Simulation summary

compound & space group & system & theory & remark & result & lab value \\
\hline
IrPb & P63/mmc & - & hybrid DFT (HSE06) & - & N(E) within ~0.4 eV of E_F 0.357 states/eV per atom; highest zone-center phonon frequency of the computed cell 164.5 cm^-1 & - \\
Ni4Mn & I4/m, No. 87 & - & DFT-PBEsol & - & N(E) within ~0.4 eV of E_F 1.370 states/eV per atom; spin polarisation in the vicinity of the Fermi level -17.88 %; polycrystalline shear modulus in the Voigt-Reuss-Hill approximation 97.37 GPa; Young's modulus (Voigt–Reuss–Hill average) 251.7 GPa; elastic stiffness constant C11 308.6 GPa; elastic stiffness constant C12 130.2 GPa & Ni4Mn (alloy, Fm-3m): Young's modulus = 191 GPa (nanoindentation) \\
AlWNb & Imma, No. 74 & - & N12 & - & N(E) within ~0.4 eV of E_F 0.673 states/eV per atom & - \\
AgC2Se2O6F6 & P-1 & - & DFT (r2SCAN) & - & N(E) within ~0.4 eV of E_F 0.155 states/eV per atom & - \\
ordered Mo0.5W1.5Nb & P4/mmm, No. 123 & - & optB88-vdW & - & N(E) within ~0.4 eV of E_F 0.522 states/eV per atom & - \\
PtMn & P4/mmm & -1.6% uniaxial strain along [001] & DFT-PBEsol & doubtful: the run may have ended in a false, metastable or unconverged electronic or spin state & N(E) within ~0.4 eV of E_F 0.628 states/eV per atom; highest zone-center phonon frequency of the computed cell 241.4 cm^-1; largest atomic spin magnetic moment 3.506 μ_B & unstrained PtMn (tetragonal, P4/mmm): ordered moment = 4.3 μB (for Mn, 290 K) \\
Ga2AlW6C3 & Cm, No. 8 & - & optB86b-vdW & - & N(E) within ~0.4 eV of E_F 0.595 states/eV per atom & - \\
SnAl3V4Ta4 & P2/m, No. 10 & - & DFT (r2SCAN) & - & N(E) within ~0.4 eV of E_F 0.750 states/eV per atom; highest zone-center phonon frequency of the computed cell 515.4 cm^-1; ΔH_mix relative to TaVSn (Imma) and TaVAl (Imma) -13.96 meV per atom & - \\
Mo2C & P-3m1 & - & WC & - & N(E) within ~0.4 eV of E_F 0.553 states/eV per atom & - \\
CuAgCaSi2 & F222, No. 22 & - & DFT (r2SCAN) & - & N(E) within ~0.4 eV of E_F 0.293 states/eV per atom; highest zone-center phonon frequency of the computed cell 439.5 cm^-1 & - \\
In4RhIr3 & Im-3m, No. 229 & - & hybrid DFT (HSE06) & - & N(E) within ~0.4 eV of E_F 0.406 states/eV per atom; highest zone-center phonon frequency of the computed cell 201.8 cm^-1 & - \\
ordered IrCo2Al0.5Ga2.5 & I4/mmm, No. 139 & - & vdW-DF2 & - & N(E) within ~0.4 eV of E_F 0.453 states/eV per atom; spin polarisation in the vicinity of the Fermi level 15.30 %; largest atomic spin magnetic moment 0.333 μ_B & - \\